First-principles data

Formula & Space group & Method & Result & measured \\
\hline
In$_{2}$Eu$_{3}$P$_{4}$ & Pnnm & PBE0 & calculated E$_{g}$ 1.13 eV & band gap 0.45 eV (orthorhombic, 298 K) \\
VTbO$_{4}$ & I4$_{1}$/amd & HSEsol & bulk modulus 149 GPa & bulk modulus 122 GPa (zircon, powder, 300 K, high-pressure synchrotron XRD) \\